Calculated properties

intermetallic Zr5Ru3 (space group P4/mmm), -1.5% [110] uniaxial strain by GGA-PBEsol => average volume per atom 18.0 Å^3/atom
cubic perovskite TaKO3, P4mm before relaxation by r²SCAN (remark: without LO-TO splitting) => ω_max(Γ) 536 cm-1 [experiment: highest zone-centre phonon = 546 cm⁻¹ (single crystal, 300 K, hyper-Raman scattering)]
MoSSe (space group Cm), +1.5% isotropic strain within the (100) plane by GFN1-xTB (tight binding) (remark: doubtful: it relaxed to a cell whose proportions differ from the given one's by over 8%; without LO-TO splitting) => ω_max(Γ) 362 cm-1 [experiment: MoSSe (Janus 2H-type monolayer, P3m1): highest zone-centre phonon = 441 cm⁻¹ (monolayer, 298 K, Raman)]
intermetallic Ti2AgAl3 (space group Cmmm) by HSE => ΘD (elastic) 508.8 K
1T-TiS2 (space group P-3m1) by DFT-LDA => min. optical phonon freq. at Γ (imag. as negative) 197.8 cm-1
Zn6S4SeTe (space group P3m1) by PET-OMat-S (machine-learned potential) => min. optical phonon freq. at Γ (imag. as negative) 32.76 cm-1, average κL at 300 K 7.053 W m-1 K-1, in-plane (⊥ c) lattice thermal conductivity at 300 K 8.023 W m-1 K-1, κL,c(300 K) 5.114 W m-1 K-1, orientation-averaged phonon thermal conductivity at 300 K for isotopically pure material 7.303 W m-1 K-1
Li3GaI4 (space group I4/mmm) by GGA-PBEsol => single-crystal elastic constant C33 48.19 GPa, single-crystal elastic constant C44 10.19 GPa, highest Gamma-point phonon wavenumber of the calculated cell 254.2 cm-1, Poisson's ratio (Hill) 0.249, aggregate compressional wave velocity VP 2.952 km/s, polycrystalline shear wave velocity 1.706 km/s
Ge3O4 (space group P2_1/c), +0.75% [001] uniaxial strain by HSE => computed minimum direct band gap 3.475 eV
Na2MgCdAs2 (space group P-4m2) by PET-OMAD-S (machine-learned potential) (remark: without LO-TO splitting) => ω_max(Γ) 265 cm-1
TiSi2-type Al2Ru, +0.5% isotropic strain within the (100) plane by HSEsol => average volume per atom 13.5 Å^3/atom
IrNiCuAl (space group F-43m) by HSE => min. optical phonon freq. at Γ (imag. as negative) 179.1 cm-1
H3F2 (space group P1) by HSE06+D3(BJ) => computed band gap 10.26 eV
InAlPb2 (space group P4/mmm) by r²SCAN (remark: without LO-TO splitting) => ω_max(Γ) 179 cm-1
ZnAlGaSe2STe (space group P1) by optB88-vdW => directionally averaged hole effective mass (harmonic mean) 0.313 m₀
Sc3GeSe2 (space group Immm) by HSE => average volume per atom 20.5 Å^3/atom
Hf2ZrN4 (space group C2/m) by HSE (remark: doubtful: it includes the strain energy of another functional's geometry) => ΔE_mix vs. C2/m Hf3N4 and C2/m Zr3N4 3.102 meV/atom